DFT results

Na (space group Im-3m) was studied in DFT (r2SCAN), where its DOS within ~0.2 eV of E_F equals 0.442 states/eV per atom, its mean Fermi velocity ⟨v_F⟩ equals 11.21 10⁵ m/s, its free-carrier plasma energy averaged over all directions equals 6.122 eV and its direction-averaged ρλ equals 14.26 10⁻¹⁶ Ω m². Experiment gives it a plasma energy of 5.7 eV (by fitting optical data).
Ga3V2 (space group C2/m, #12) was studied in TASK, where its DOS within ~0.2 eV of E_F equals 0.344 states/eV per atom.